Simulation summary

Crystal, Symmetry, System, Method, Result, lab value
tetragonal BaAcGaO4, "I4mm, no. 107", -, r2SCAN+D3(BJ), calculated energy gap 3.44 eV, -
monoclinic Hg2Zn2Se3S, "C2, no. 5", -, Stillinger-Weber (force field), compression modulus 64 GPa, -
trigonal GaAl2N3, "P3m1, no. 156", +2% biaxial strain in the (0001) plane, vdW-DF-cx, calculated energy gap 2.96 eV, "GaAl2N3 (alloy, P63mc): band gap 4.87 eV (film, optical transmittance and reflectance)"
tetragonal Ta2IrPtCu2Al2, "P-4m2, no. 115", on the lattice of Zr2IrPtCu2Al2, DFT (r2SCAN), density of states N(E) averaged over approximately EF ± 0.2 eV 0.386 states/eV per atom, -
orthorhombic Mn2Co3Tl, "Cmmm, no. 65", -, rev-vdW-DF2, density of states N(E) averaged over approximately EF ± 0.2 eV 1.009 states/eV per atom; spin polarization P close to the Fermi level 7.22 %; largest local magnetic moment (spin contribution) 3.074 Bohr magnetons, -
monoclinic Sn3PbGe8, "Cm, no. 8", -, DFT (r2SCAN), compression modulus 55 GPa, -
HfPtAuCu, I-4m2, -, PET-MAD-S 1.6 (machine-learned potential), VRH shear modulus G 45.66 GPa; polycrystalline Young's modulus (Hill) 125.9 GPa; C11 196.5 GPa; C12 159.2 GPa; C13 141.1 GPa; C33 292.2 GPa, -
CdHg2ZnTeS3, Amm2, +2.25% shear strain between [010] and [001], DFT-PBEsol, lowest zone-centre optic mode frequency (negative when imaginary) 23.87 1/cm, -
AgAlSiSe4, I-4, "+2% uniaxial strain along [001], other dimensions held", PET-OMAD-S (machine-learned potential), strain-induced change in total energy 1.735 meV per atom; uniaxial stress (tension positive) 1.142 GPa, -
monoclinic SnPdTe3S, "Cm, no. 8", -, BEEF-vdW, V/N 27.0 Å³/atom, -
hexagonal Na2LiSb, "P63/mmc, no. 194", -, DFT (r2SCAN), formation enthalpy -0.65 eV per atom, -
orthorhombic Pb2SeTe, "Pmm2, no. 25", +2.4% uniaxial strain along [010], HISS, calculated energy gap 0.88 eV, "unstrained PbSe0.5Te0.5 (alloy, Fm-3m): band gap 0.3 eV (300 K, optical gap)"
wurtzite cadmium(II) telluride, -, +3% biaxial strain in the (11-20) plane, hybrid DFT (HSE06), strain component in the direction normal to (11-20) -2.569 %, -
orthorhombic zinc monoarsenide, -, -0.8% uniaxial strain along [010], PET-MAD-S 1.6 (machine-learned potential), average κL at 300 K 3.405 W m-1 K-1; average lattice thermal conductivity of the isotopically pure crystal at 300 K 3.422 W m-1 K-1, "unstrained ZnAs (Pbca): thermal conductivity 2 W/(m K) (295 K, total conductivity measured at 2-400 K)"
trigonal AgAl5, "P-3m1, no. 164", -, PET-OMat-S (machine-learned potential), formation enthalpy -0.02 eV per atom, -
Ti3Ru, Fm-3m, -, BEEF-vdW, "density of states N(E) averaged over approximately EF ± 0.2 eV 1.266 states/eV per atom; average band velocity magnitude at EF 2.961 10⁵ m/s; spin polarization P close to the Fermi level -15.80 %; largest local magnetic moment (spin contribution) 1.061 Bohr magnetons; Drude ħω_p (rms average over x, y and z) 5.050 eV; ρ0λ averaged over transport directions 8.477 10⁻¹⁶ Ω m²", -